AgCuIn2S4 (I-4) | DFT-PBEsol (remark: doubtful: the gap is so narrow that the bands may be crossed or inverted) | theoretical smallest valence-to-conduction band gap at the same k-point: 0.050 eV
chalcopyrite MgSnAs2, on the lattice of CdSnAs2 | revPBE | theoretical smallest valence-to-conduction band gap at the same k-point: 0.213 eV
PbHfO3 (Pm-3m), on the lattice of PbTiO3 | PBE0 | theoretical smallest valence-to-conduction band gap at the same k-point: 4.143 eV; vs experimental value: unstrained PbHfO3 (perovskite, Pbam): band gap 3.4 eV (optical measurement)
ordered Mg0.5Zn0.5O (R-3m), +2% biaxial strain in the (0001) plane | HSE06@PBE | theoretical smallest valence-to-conduction band gap at the same k-point: 4.554 eV; vs experimental value: Mg0.5Zn0.5O (alloy, P63mc): band gap 4.5 eV (film)